* Sn5Ge2Si3 (R3m), P = 2 GPa: rev-vdW-DF2 calculated band gap 0.00 eV
* La4Ag3Zn (P4/mmm), at 8 GPa: HSE06 near-Fermi-level density of states (DOS, window half-width ≈ 0.2 eV) 0.709 states/eV per atom
* CrC (Fm-3m), +1.6% biaxial strain in the (110) plane, other dimensions held: revTPSS near-Fermi-level density of states (DOS, window half-width ≈ 0.2 eV) 0.735 states/eV per atom, average band velocity magnitude at EF 2.387 10⁵ m/s, spin polarization near EF 65.92 %, largest atomic spin magnetic moment 1.923 μB
* hafnium gold silicide (HfAu4Si) (Cmmm), fixed HfAu4Ga cell: PBEsol+SOC near-Fermi-level density of states (DOS, window half-width ≈ 0.2 eV) 0.244 states/eV per atom
* LiNbO3-type zinc metastannate: r²SCAN ε(0) 15.8
* Hg4S3Se (I4/mmm): PBEsol elastic stiffness constant C33 112.2 GPa, elastic stiffness constant C44 23.26 GPa, νH 0.374, longitudinal sound velocity vl (polycrystalline) 3.337 km s⁻¹, transverse elastic wave velocity in the polycrystal 1.497 km s⁻¹, ΘD (elastic) 182.4 K
* Ni2As (Fm-3m): r²SCAN frequency of the lowest Γ-point optical mode (negative values denote imaginary frequencies) 198.5 cm⁻¹
* Cs4Pt2S2TeSe (Cm): r²SCAN cell volume per atom 32.5 Å³/atom
* NiSi2 (Fm-3m), -0.75% biaxial strain in the (110) plane: CHGNet 0.3.0 (machine-learned potential) frequency of the lowest Γ-point optical mode (negative values denote imaginary frequencies) -167.3 cm⁻¹
* intermetallic BaLuPd2Ga2 (P-3m1): HSE06 calculated band gap 0.00 eV
* In5P3AsSb (R3m): AM05 (remark: doubtful: it includes the strain energy of another functional's geometry) formation energy per atom -0.15 eV per atom
* strontium calcium chloride (SrCa3Cl8) (Pm-3m): PBEsol cell volume per atom 25.1 Å³/atom
* K3ClI2 (P-3m1): TM electron effective mass 0.39 m0
* Cs2PtSTe (Imm2): HSE06 cell volume per atom 34.1 Å³/atom
* SnPb2SiO8 (Cmmm): r²SCAN ΘD (elastic) 436.9 K
* intermetallic Nb5Cr (Cmmm), (010) plane strained biaxially by -3.6%: LDA (VWN) (remark: doubtful: the average over energy may be far from the value at the Fermi level itself, and can even change the other way) near-Fermi-level density of states (DOS, window half-width ≈ 0.2 eV) 1.254 states/eV per atom
* Ta2NiIrPt2Zn2 (C222): rev-vdW-DF2 near-Fermi-level density of states (DOS, window half-width ≈ 0.2 eV) 0.626 states/eV per atom
* Ti3InB4 (Pmmm): PBEsol formation energy per atom -0.82 eV per atom
* intermetallic CrRh (P4/mmm): LDA (remark: without LO-TO splitting) top zone-centre optical mode 202 cm⁻¹
* aluminum hafnium nitride (Al2HfN2) (R-3m): HSE06+D3(BJ) compression modulus 203 GPa
* SrPb3S4 (Pm-3m): LDA (VWN) (remark: doubtful: the gap is so narrow that the bands may be inverted) electron effective mass 0.12 m0
* CuAu-type copper indium diselenide, (001) plane strained biaxially by +1.5%: rSCAN cell volume per atom 24.8 Å³/atom [experiment: unstrained CuInSe2 (I-42d): volume 24.29 Å³/atom (diffraction)]
* Fe2GaB2 (Cmmm): HSE06 (remark: without LO-TO splitting) top zone-centre optical mode 904 cm⁻¹
* rock-salt GaTe (Fm-3m), +2.25% biaxial strain in the (001) plane: optB88-vdW near-Fermi-level density of states (DOS, window half-width ≈ 0.2 eV) 0.483 states/eV per atom, average band velocity magnitude at EF 9.402 10⁵ m/s, strain-induced change in total energy 6.009 meV atom⁻¹, mean in-plane stress σ∥ (positive = tensile) 1.704 GPa